Computed values

Q: What does PW91 give for α-Si3N4 (space group P31c) (remark: doubtful: it includes the strain energy of another functional's geometry)?
A: The formation energy is -1.1 eV per atom.
Measurements on it find a formation enthalpy of -828.7 kJ/mol (powder, 298.15 K, fluorine combustion calorimetry).

Q: What does DFT (LDA) give for Cs2CdCl3F (space group I4mm, #107) (remark: doubtful: it includes the strain energy of another functional's geometry)?
A: The formation energy is -2.0 eV per atom.

Task: estimate the DFT-PBEsol result for ordered TiGa0.5Al0.5 (space group Pmmm, #47).
Answer: formation energy -0.5 eV per atom

Task: estimate the PBEsol+D3(BJ) result for a sheet of Ga2TeSe (space group R3m) (1 layer) (remark: doubtful: it includes the strain energy of another functional's geometry).
Answer: formation energy -0.2 eV per atom

Task: estimate the DFT-PBEsol result for InCu3O2 (space group R-3m).
Answer: formation energy -0.4 eV per atom

Q: What does DFT-PBE give for In2GaAl2Sb5 (space group R3m)?
A: The formation energy is -0.1 eV per atom.

Q: What does DFT (r2SCAN) give for Zr4NbC3N2 (space group Imm2, #44) (remark: doubtful)?
A: The formation energy is -1.4 eV per atom.

Task: estimate the DFT (r2SCAN) result for ordered Ba1.5Sr0.5ZrSnO6 (space group I4mm, #107).
Answer: formation energy -3.0 eV per atom